Calculated properties

With r²SCAN0, we obtain for In2Al5Sb7 in I-4m2 a theoretical widest gap near the Fermi level of 2.423 eV and a theoretical gap between filled and empty levels of 2.423 eV.
With DFT (PBEsol), we obtain for Br4 Cs1 In1 K2 in #139 (remark: doubtful: the cell and its end members may not have kept one structure) an energy of mixing from K3InBr4 and Cs3InBr4 in the I4/mmm structure of 16.07 meV/atom.
Calculations on a neutral K interstitial in K2InBiCl6 in R3 (30-atom cell) with WC yield a theoretical widest gap near the Fermi level of 1.923 eV and a theoretical gap between filled and empty levels of 0.000 eV.
With DFT (PBEsol), we obtain for Pb substituting for Ti (next to 4 Nb and 8 Si) in Nb1 Si4 Ti2 V1 in #47 (dopant: Pb, 12.5%) a density of states within about 0.4 eV of the Fermi level of 0.565 states/eV per atom.
Calculations on Al1 Ga1 La1 Pd1 in #160 with r²SCAN+SOC yield a formation energy of -0.77 eV per atom.
Calculations on an isolated sheet of Mg1 P1 Se3 in #148 (2-layer stack) with r²SCAN+D3(BJ) (remark: doubtful: two programs disagree under rVV10) yield an electron effective mass of 0.42 electron masses.
With DFT (PBEsol), we obtain for the (101) surface plane of Ni1 Pd1 Sn4 in #123 (film 7.3 angstroms in thickness) a work function of 4.37 eV.
Calculations on Al substituting for Ga in Ga1 La1 Pd1 in #187 (1 of 12 replaced) with HSE06 hybrid DFT yield a substitution energy of 0.29 eV.
Calculations on the (001) surface of Tm in Fm-3m (7.5 Å film) with DFT (PBEsol) yield a work function of 2.71 eV. In experiments on Tm (P63/mmc), the work function is 3.1 eV (polycrystal, experimental value quoted from Rare Earth Metals and Alloys).
Calculations on the (010) surface plane of Ge1 Mn6 V5 in #65 (film 6.0 angstroms in thickness) with DFT (PBEsol) (remark: doubtful) yield a surface energy of 3.58 J/m².
With DFT (PBEsol), we obtain for the (11-20) surface plane of Ag3 Au1 In1 in #160 (film 5.9 angstroms in thickness) a density of states within about 0.2 eV of the Fermi level of 0.421 states/eV per atom.
With r²SCAN+SOC, we obtain for Al4 In1 Sr2 Zn3 in #115 a density of states within about 0.4 eV of the Fermi level of 0.304 states/eV per atom.